With HSE06, we obtain for monoclinic molybdenum diphosphide [C2/m] ((001) biaxial strain, ε = +3%) a calculated band-gap energy of 0.00 eV. Experimentally, unstrained MoP2 (orthorhombic Cmc21) has a band gap of 0 eV (metallic, no gap).